First-principles data

## CdZn4S2Te3 (space group Cm, No. 8)
r2SCAN+D3(BJ)-ATM results
energy of formation: -0.69 eV/atom

## ordered Fe3Ga0.5Al0.5 (space group P4/mmm, No. 123)
MACE-MPA-0 (machine-learned potential) results
energy of formation: -0.13 eV/atom

## LaAg3Al intermetallic (space group I4mm, No. 107)
LDA results
remark: doubtful: it includes the strain energy of another functional's geometry
energy of formation: -0.22 eV/atom

## PdNi2Al3 (space group P4/mmm)
r2SCAN-L results
remark: doubtful: it includes the strain energy of another functional's geometry
energy of formation: -0.70 eV/atom

## Ta2RuAl3 intermetallic (space group P63/mmc, No. 194)
BEEF-vdW results
remark: doubtful: it includes the strain energy of another functional's geometry
energy of formation: -0.44 eV/atom

## BaTeS3 (space group Pnma)
WC results
remark: doubtful: it includes the strain energy of another functional's geometry
energy of formation: -0.97 eV/atom

## ScPtNiGa intermetallic (space group P63mc, No. 186)
PBEsol results
energy of formation: -0.83 eV/atom

## Bi2O2Se (bismuth oxyselenide) (space group C2/c, No. 15)
HSE06 results
energy of formation: -0.80 eV/atom
measured: Bi2O2Se (I4/mmm): formation enthalpy -437.7 kJ/mol (298 K, temperature dependence of measured decomposition pressure)

## Zr2Ir (space group I4/mcm)
LDA results
remark: doubtful: it includes the strain energy of another functional's geometry
energy of formation: -0.66 eV/atom

## TaIrCu2Ni2 intermetallic (space group Imm2, No. 44)
SevenNet-l3i5 (machine-learned potential) results
energy of formation: -0.20 eV/atom

## Sc3Ni4Ge2Si2 (space group Immm, No. 71)
HSE06 results
remark: doubtful: it includes the strain energy of another functional's geometry
energy of formation: -0.88 eV/atom

## La2Mn2CGe2 (space group C2/m, No. 12)
SOGGA results
remark: doubtful: it includes the strain energy of another functional's geometry
energy of formation: -0.54 eV/atom

## Zr4Pt2NiPd (space group Pm)
SevenNet-l3i5 (machine-learned potential) results
energy of formation: -0.83 eV/atom

## URe3O12 (space group Im-3m)
GAM results
energy of formation: -1.48 eV/atom

## ScSbTe (space group I4/mmm, No. 139)
PET-OMAD-S (machine-learned potential) results
energy of formation: -0.88 eV/atom

## Mg3Ir2PdIn3 intermetallic (space group P-62m, No. 189)
PET-OMat-S (machine-learned potential) results
energy of formation: -0.32 eV/atom